DFT results

BaSiTeO6 [P312] was studied in DFT-HSE06, where its average volume per atom equals 13.9 Å3/atom.
Mg8Cd15GeS24 [P1] was studied in r2SCANh, where its average volume per atom equals 24.4 Å3/atom.
Within r2SCAN+rVV10, CaZn2F6 [P-31m] is found to have an average volume per atom of 12.8 Å3/atom.
Within DFT-r2SCAN, Mg2CdS3 (magnesium cadmium sulfide) [Fdd2] is found to have an average volume per atom of 23.5 Å3/atom.
Within r2SCAN+rVV10, GdRh3B2 (gadolinium rhodium boride) [P6/mmm] is found to have an average volume per atom of 13.0 Å3/atom. In the lab, it shows a volume of 13.11 Å³/atom (diffraction).
RbCu2VS4 [Ama2] was studied in r2SCAN+rVV10, where its average volume per atom equals 22.1 Å3/atom. In the lab, it shows a volume of 22.71 Å³/atom (293 K, diffraction).
Within r2SCAN+U, CaZn8Fe3(PO4)8 [P-1] is found to have an average volume per atom of 12.4 Å3/atom.
Within DFT-r2SCAN, the Np-Ru-Ga compound NpRuGa2 [Cmcm] is found to have an average volume per atom of 18.2 Å3/atom.
the La-Ni-Ga compound La3Ni4Ga4 [I-43m] was studied in DFT-r2SCAN, where its average volume per atom equals 18.9 Å3/atom.
Within DFT-PBEsol, the Zr-Cu-Ag compound ZrCu4Ag [F-43m] is found to have an average volume per atom of 13.6 Å3/atom.
Within DFT-r2SCAN, NaFe6Ge6 (sodium iron germanide) [Immm] is found to have an average volume per atom of 13.9 Å3/atom.
Within r2SCAN+rVV10, Pb15CuS48 (lead copper sulfide) [Cm] is found to have an average volume per atom of 25.7 Å3/atom.
Within r2SCAN+D4, YAlC (yttrium aluminum carbide) [Cmcm] is found to have an average volume per atom of 17.8 Å3/atom.
Within DFT-HSE06, BiNbO4 (bismuth niobium oxide) [Cmc21] is found to have an average volume per atom of 14.0 Å3/atom. When BiNbO4 (P-1) is measured, the volume is 13.55 Å³/atom (diffraction).
Within r2SCANh, LuAg16B15Se32 [I-4] is found to have an average volume per atom of 19.6 Å3/atom.
Within DFT-r2SCAN, Sm2Pt3Ge5 (samarium platinum germanide) [Ibam] is found to have an average volume per atom of 18.9 Å3/atom.